DFT results

| compound | symmetry | case | experiment | method | remark | result |
|---|---|---|---|---|---|---|
| La4Mg intermetallic | I4/mmm | - | - | optB86b-vdW | - | volume 33.1 Å³ per atom |
| tantalum gallium boride (Ta2GaB) | P6_3/mmc | (0001) slab | - | r2SCAN | - | surface energy per unit area 2.49 J/m² |
| HfTe3 | P21/m | compare: mixture | - | PBEsol against the same mixture relaxed again | - | E(compound) − E(competing-phase mixture) in PBEsol -12 meV per atom |
| GdCuIn intermetallic | P-62m | pH: 7 | - | a Pourbaix diagram (r2SCAN, with tabulated energies of ions and oxides) | - | Pourbaix decomposition energy at pH 7 and 1.23 V 4.69 eV atom⁻¹; fraction of atoms, not counting oxygen and hydrogen, that pass into solution or the gas phase at pH 7 and a potential of 1.23 V 33 %; Pilling–Bedworth ratio for the O-containing solids formed at pH 7 and 1.23 V 1.3 |
| Ti8Rh7Al15 intermetallic | Imm2 | (101) slab | - | r2SCAN | - | surface energy per unit area 2.10 J/m² |
| Zr5Al3N | P63/mcm | (10-10) surface | - | the study of adsorption in HSE06+D4 (starting from r2SCAN's structures) | - | H* adsorption energy ΔE_ads (hybrid DFT, HSE06+D4) -0.89 eV |
| titanium osmium phosphide (TiOsP) | P-62m | hydrogen at an interstitial site | - | r2SCAN | - | change in total magnetization of the cell upon insertion of one H atom 0.00 μB |
| gadolinium cobalt nickel boride (GdCo2Ni2B) | Cmm2 | (001) slab | - | RPBE | on the GdNi2 side of (001), next to Gd and Ni | activation barrier E_a for N2(ads) dissociation calculated with the RPBE functional 2.01 eV; activation barrier E_a for dissociating gaseous N2 on the surface, calculated with the RPBE functional 1.45 eV; E_TS for N2 dissociation in RPBE 1.448 eV |
| K4SrU3O12 | Im-3m | - | - | r2SCAN | - | net spin moment 0.00 μB/atom |
| ErFe2Co3 intermetallic | P6/mmm | - | - | r2SCAN | 4f moments left out | maximum magnetic moment on an individual atom 2.80 μB; magnetization 1.35 T; magnitude of the spin polarization at the Fermi level 49 %; lowest energy among non-FM spin configurations, referenced to FM 140 meV per magnetic atom |
| Cd2Sn2AsP3 | C2 | - | - | the study of doping limits (r2SCAN, against HSE06's band edges) | - | n-type doping limit below the conduction band minimum -0.50 eV; p-type doping limit above the VBM 0.11 eV |
| manganese silicide (Mn5Si) | C2/m | (201) slab | - | r2SCAN | - | surface energy per unit area 1.77 J/m² |
| AcRh2In2 | P4/nmm | - | - | r2SCAN | - | elongation of the equilibrium crystal habit 1.03; equilibrium morphology flatness 1; dominant facet family's share of the equilibrium crystal shape (ECS) area 30 %; weighted surface energy of the Wulff shape 1.08 J/m²; formation energy at a particle size of 5 nm -0.456 eV atom⁻¹; ECS sphericity 0.97 |
| SrNiAl2 | Cmcm | - | - | r2SCAN, for its lowest face | - | E_surf 0.82 J/m²; Φ 2.24 eV |
| Y2MnOs3 intermetallic | P6_3/mmc | - | - | r2SCAN | - | noncollinear (NCL) energy gain ΔE vs. the lowest collinear (CL) state 0.0 meV per magnetic atom; non-collinear energy gain ΔE at fixed cell and atomic positions 0.0 meV per magnetic atom; noncoplanar stabilization energy relative to the most stable coplanar or collinear spin configuration 0.0 meV per magnetic atom; energy lowering from the trial's own spin structure to the most stable one found, whether collinear or non-collinear 0.0 meV per magnetic atom; m_net per magnetic atom (spins free to rotate) 0.00 μB; magnetisation μ₀M with spins free to rotate 0.00 T |
| titanium boride (Ti3B2) | P4/mbm | - | - | r2SCAN | - | volumetric mass density 4.64 g cm⁻³; energy relative to competing phases 77 meV per atom; cohesive energy E_c 5.92 eV atom⁻¹; electronic DOS g(E_F) 0.52 per eV per atom |
| Ca2La2MgTi3O12 | P1 | - | - | r2SCAN | - | shear modulus μ 92 GPa; Young's modulus E 231 GPa |
| monoclinic Cu2GeS3 | Cc | - | band gap 1.59 eV (exciton photoluminescence) | HSE06 | - | computed E_g^dir 1.20 eV; computed band gap including spin-orbit coupling 1.19 eV |
| calcium tin arsenide (Ca5Sn2As6) | Pbam | (010) slab | - | r2SCAN+rVV10 | - | surface energy per unit area 0.80 J/m² |
| orthorhombic LaGaO3 | - | - | - | the study of doping limits (r2SCAN, against HSE06's band edges) | - | n-type doping limit below the conduction band minimum 1.12 eV; p-type doping limit above the VBM 1.16 eV |
| manganese tantalum oxide (Mn4Ta2O9) | P-3c1 | - | bulk modulus 153.3 GPa (powder, high-pressure synchrotron XRD) | r2SCAN+U | - | B_0 159 GPa |
| Ba(IO3)2·H2O | C2/c | - | - | r2SCAN+rVV10 | - | net spin moment 0.00 μB/atom |
| strontium bismuth oxide (Sr4Bi2O) | I4mm | hydrogen at an interstitial site | - | r2SCAN+rVV10, against HSE06's band edges | - | trap depth of the deepest defect level, relative to the nearest band edge 0.37 eV; acceptor CTL w.r.t. VBM 0.37 eV; formation energy of H_i⁺ at the VBM 1.01 eV |
| chromium nitride (Cr5N6) | P6_3/mcm | aluminum at an interstitial site | - | r2SCAN | - | partial atomic volume of a single added Al atom 11.8 Å3; change in total magnetization of the cell upon insertion of one Al atom 3 μB |